* cubic SrTiO3 (Pm-3m), neutral Sr-on-Ti antisite, 40-atom cell, from the pure elements: DFT-PBE energy of formation 9.94 eV
* zinc-blende InAs, neutral missing As atom (V_As), 32-atom supercell, In-rich conditions: SevenNet-0+D3(BJ) (machine-learned potential) energy of formation 0.96 eV
* YGaAlN3 (Cm): MACE-MPA-0+D3(BJ) (machine-learned potential) ΔHf -1.26 eV atom⁻¹
* InAlPAs(112̄0) surface (P3m1), thickness t = 4.1 Å: hybrid DFT (HSE06) electron affinity (EA) 3.38 eV
* orthorhombic GeS (Pnma), sheet, 3 layers: GLLB-SC computed energy band gap 2.35 eV [observed: GeS (Pnma): band gap = 1.6 eV (nanostructure, 60 layers, absorption edge)]
* ScIn₃O₆ (Cm): DFT (r2SCAN) mean bond length at the In site for 4-fold coordination 2.140 Å
* In₂SeS (P3m1), sheet, 2 layers thick: HSE06@PBE computed smallest direct gap 1.854 eV
* sulvanite-type Cu₃TaS₄: HSEsol computed energy band gap 2.96 eV [observed: band gap = 2.83 eV (powder, optical spectroscopy)]
* B20 CoGe (P213): DFT (r2SCAN) computed energy band gap 0.00 eV [observed: band gap = 0 eV (metallic, no gap)]
* MgZnO2 (R-3m), (11-20) surface, 7.6 Å film: DFT-PBE ionization potential (IP) 4.80 eV
* GeSi₅ (Imm2): DFT-PBEsol cell volume per atom 20.5 Å³/atom
* Rb₄B₄Se₅S₇ (P1): DFT (LDA) ΔHf -0.75 eV atom⁻¹
* wurtzite CdO(112̄0) surface, thickness t = 7.3 Å: HSEsol ionization potential (IP) 6.83 eV
* Ga3PSb2 (P3m1), neutral Ga-on-Sb antisite (site 2 of 2), 24-atom cell, from the pure elements: DFT-PBEsol energy of formation 0.87 eV
* TaWMo (P3m1): DFT-PBE density of electronic states g(E) within roughly 0.4 eV on either side of the Fermi level 0.508 states/eV per atom
* TaWO₄(100) surface (Cmmm), thickness t = 14.0 Å: DFT-PBEsol avg. NN distance rNN 1.973 Å, distance between the top and bottom atomic planes of the slab 13.59 Å, closest atom–atom distance 1.864 Å
* SrCd2P2 (P-3m1), (0001) surface, 14.6 Å film: SevenNet-l3i5+D3(BJ) (machine-learned potential) surface energy σ 0.69 J/m2
* Sn₃GeO₈ (Pmmm), neutral missing O atom (V_O) (site 1 of 4), supercell of 24 atoms: DFT-PBE computed maximum bandgap in the neighbourhood of the Fermi energy 0.626 eV, computed E_gap (HOMO-LUMO) 0.626 eV
* rock-salt InP (Fm-3m), (001) surface, 10.9 Å film: DFT-PBE surface energy σ 0.32 J/m2 [observed: InP (F-43m): surface energy = 0.86 J/m² (single crystal, (110) face, indentation bend fracture)]
* hexagonal ZnS, neutral missing Zn atom (V_Zn), 36-atom supercell, Zn-rich conditions: PET-OMat-S (machine-learned potential) energy of formation 4.06 eV
* TaNb₂C₃(001) surface (I4/mmm), thickness t = 6.7 Å: PW91 E_vac − EF 3.58 eV
* Al₂NP (R3m): hybrid DFT (HSE06) computed energy band gap 0.21 eV
* HfTiO4 (P21212), neutral Hf-on-Ti antisite, 24-atom cell: DFT (r2SCAN) computed maximum bandgap in the neighbourhood of the Fermi energy 3.400 eV, computed E_gap (HOMO-LUMO) 3.400 eV [observed: HfTiO4 (orthorhombic, Pbcn): optical gap = 3.42 eV (film, annealed, indirect allowed transition, XPS Hf:Ti 0.38:0.62, optical absorption)]
* WMoN₂(112̄0) surface (P3m1), thickness t = 5.8 Å: DFT (r2SCAN) ionization potential (IP) 4.05 eV